* Sn2CdPb3Te6 in Cmmm: MS2 (remark: doubtful: it includes the strain energy of another functional's geometry) formation energy from the elements -0.31 eV/atom
* SnO2 (tin dioxide) in Fddd: DFT (r2SCAN) formation energy from the elements -1.39 eV/atom; vs experimental value: SnO2 (tetragonal, P42/mnm): formation enthalpy = -2.006 eV/atom (298 K)
* wurtzite copper(I) chloride: DFT (PBEsol) mass density 4.388 g/cc, nearest-neighbor distance averaged over all atoms 2.283 Å, length of lattice vector a 3.733 Å, unit-cell parameter c 6.209 Å, shortest Cu nearest-neighbor distance 2.283 Å; vs experimental value: a = 3.91, c = 6.42 Å (high-temperature form, above 412 C); CuCl (F-43m): density = 4139 kg/m³, or 4.139 g/cm³
* GaInN2 in Cm, -2.25% equibiaxial strain in (010), other strain components zero: GFN1-xTB (tight binding) energy difference ΔE with respect to the unstrained lattice 10.28 meV/atom, half-trace of the in-plane stress tensor (compression negative) -5.151 GPa
* FeRh in Pm-3m, lattice parameters set to CoFe values: PW91 net magnetic moment μ 1.62 Bohr magnetons per atom; vs experimental value: unstrained FeRh (CsCl-type, Pm-3m): saturation moment per atom = 1.85 μB (polycrystal, 52.0 at.% Rh; high-temperature ferromagnetic phase, extrapolated to 0 K, magnetization)
* MoNb in Pm-3m: DFT (PBEsol) cell volume per atom 16.3 Å³ per atom
* PbGeO2 in Cm, under 2 GPa pressure: rev-vdW-DF2 cell volume per atom 16.4 Å³ per atom
* WReS4 in P-6m2: DFT (PBE) (remark: doubtful: it includes the strain energy of another functional's geometry) formation energy from the elements -0.59 eV/atom
* CuInO2 (copper indium oxide) in R-3m, under 20 GPa pressure: DFT (PBE) cell volume per atom 10.7 Å³ per atom
* SnHfZn2N4 in Pc, +0.75% strain applied along the [010] axis: PET-MAD-S 1.6 (machine-learned potential) energy difference ΔE with respect to the unstrained lattice 0.354 meV/atom, σ_uniaxial (tensile > 0) 1.165 GPa
* B2 RuAl in Pm-3m, +2.4% biaxial strain in the (001) plane, other dimensions held: DFT (r2SCAN) N(E) within ~0.2 eV of E_F 0.802 states/eV per atom, Fermi velocity averaged over the Fermi surface 5.492 10⁵ m/s, energy difference ΔE with respect to the unstrained lattice 21.73 meV/atom, half-trace of the in-plane stress tensor (compression negative) 10.70 GPa
* Heusler Pd2MnGe, biaxial ε_∥ = +3%, (001) plane: CHGNet 0.3.0 (machine-learned potential) cell volume per atom 15.1 Å³ per atom
* fct iron platinum: PET-OMat-S (machine-learned potential) cell volume per atom 14.0 Å³ per atom; vs experimental value: volume = 13.80 Å³/atom (diffraction)
* Hf2SSe3 in P3m1: GW (G₀W₀@PBEsol) calculated energy gap 0.97 eV; vs experimental value: Hf2SSe3 (alloy, P-3m1): band gap = 1.35 eV (300 K, optical absorption edge)
* rutile magnesium fluoride in P42/mnm, initially in the rutile phase: DFT (PBE) mean high-frequency relative permittivity 2.019, orientationally averaged refractive index in the long-wavelength limit 1.421, birefringence Δn (n_e − n_o) 0.014; vs experimental value: electronic permittivity = 1.91 (rutile), refractive index = 1.37 (at 2200 nm, Irtran-1), size of the birefringence = 0.012 (single crystal, at 589.3 nm)
* TiSr2N2Br2 in I4/mmm, +1.6% strain applied along the [001] axis: LAK energy difference ΔE with respect to the unstrained lattice 0.242 meV/atom, σ_uniaxial (tensile > 0) 0.487 GPa
* Ge3C5 in P-43m: DFT (PBE) orientationally averaged effective hole mass (harmonic average) 0.512 m₀, Voigt–Reuss–Hill shear modulus 169.8 GPa, E_VRH 400.0 GPa, C11 381.0 GPa, C12 120.1 GPa
* MnGa2Si in Fm-3m, lattice parameters set to Ni2MnSi values: DFT (PBE) net magnetic moment μ 0.14 Bohr magnetons per atom
* VMoC2 in R-3m: DFT (PBEsol) basal-plane ρλ 5.998 10⁻¹⁶ Ω m², c-axis resistivity scaling figure of merit (ρ_0λ) 6.017 10⁻¹⁶ Ω m²
* AlOCl (aluminum oxychloride), two-dimensional structure, lattice parameters set to FeOCl values: DFT (r2SCAN) calculated energy gap 6.14 eV
* MgZn3O4 in Cm, -1.2% biaxial strain in the (100) plane: DFT (PBEsol) length of lattice vector a 11.87 Å, unit-cell parameter b 3.211 Å, unit-cell parameter c 5.534 Å, mass density 5.062 g/cc, nearest-neighbor distance averaged over all atoms 1.958 Å, minimum first-shell coordination distance d_min of Zn 1.954 Å
* Cu2La2SrO6 in I4/mmm, -3% strain applied along the [100] axis: DFT (PBEsol) N(E) within ~0.4 eV of E_F 0.157 states/eV per atom, energy difference ΔE with respect to the unstrained lattice 9.049 meV/atom, σ_uniaxial (tensile > 0) -7.493 GPa
* SnZrCa2O6 in P4/mmm, lattice parameters set to Pb2ZrSnO6 values: DFT (PBE) nearest-neighbor distance averaged over all atoms 2.235 Å, average distance from the Ca site to its 12 nearest neighbors 2.940 Å
* Sn2VS6 in P-3m1, under 3 GPa pressure: HSEsol maximum spin magnetic moment on a single atom 1.282 μ_B
* antiperovskite GaMn3C, FM spin arrangement: WC N(E) within ~0.4 eV of E_F 0.839 states/eV per atom, spin polarization near E_F -31.30 %, maximum spin magnetic moment on a single atom 1.339 μ_B; vs experimental value: GaMn3C (cubic perovskite type, Pm-3m): ordered moment = 1.8 μB (for Mn, 4.2 K, antiferromagnetic state, neutron diffraction)
* MoNbGe2Si2 in F222, -2.25% strain applied along the [100] axis: rSCAN N(E) within ~0.2 eV of E_F 0.407 states/eV per atom
* alpha-MgLiP: r²SCAN+rVV10 calculated energy gap 1.85 eV; vs experimental value: optical gap = 2.43 eV (taken as a direct gap, at an unstated temperature)
* triclinic Al11Mn4, biaxial ε_∥ = +2.4%, (100) plane: PET-OMat-S (machine-learned potential) energy difference ΔE with respect to the unstrained lattice 10.13 meV/atom, half-trace of the in-plane stress tensor (compression negative) 4.936 GPa
* Sn2LaKO6 in Pmm2: DFT (PBE) bulk modulus 129 GPa
* cubic titanium carbide, lattice parameters set to TiN values: DFT (PBE) VRH Poisson's ratio 0.232, speed of sound (longitudinal, polycrystalline) 10.68 km s⁻¹, polycrystalline shear wave velocity 6.307 km s⁻¹, elastic Debye temperature θ_D 979.6 K; vs experimental value: unstrained TiC (Fm-3m): Poisson's ratio = 0.19 (bulk value), longitudinal speed of sound = 10.12 km/s (ceramic, ultrasonic pulse-echo), transverse speed of sound = 6.1 km/s (ceramic, 96% dense, pulse-echo ultrasonic), Debye temperature = 923 K
* FeCoMn2 in P4/mmm: DFT (r2SCAN) (remark: doubtful) net magnetic moment μ 1.76 Bohr magnetons per atom
* Se2S in C2, biaxial ε_∥ = -3%, (001) plane: LDA (VWN) calculated minimum direct band gap 0.627 eV